{"formula": "Ba6SrCa2Zn3", "sg": "Cmm2", "case": "(001)-plane biaxial strain: +1.5%", "xc": "r2SCAN", "volume [Å³/atom]": 45.2}
{"formula": "PbZn4S2Se3", "sg": "R3m", "xc": "SG4", "volume [Å³/atom]": 23.6}
{"formula": "ZnSe", "sg": "P42/mnm", "measured": "ZnSe (F-43m): volume 22.76 Å³/atom (diffraction)", "xc": "OFR2", "volume [Å³/atom]": 23.4}
{"formula": "ZnIn4P4S", "sg": "R3m", "xc": "r2SCAN+D4+SOC", "calculated band gap [eV]": 0.95}
{"formula": "MgCdZn2O4", "sg": "Pmm2", "xc": "LDA", "calculated smallest direct gap [eV]": 0.663}
{"formula": "VFeSb", "sg": "P63/mmc", "xc": "HSE12", "remark": "doubtful; without LO-TO splitting", "highest zone-center phonon frequency [cm-1]": 234}
{"formula": "Al3P2As", "sg": "Imm2", "xc": "r2SCAN", "remark": "without LO-TO splitting", "highest zone-center phonon frequency [cm-1]": 438}
{"formula": "La2Ga2O2Se3S", "sg": "Pmc21", "xc": "HSE12s+SOC", "mean electron effective mass [m_e]": 0.50}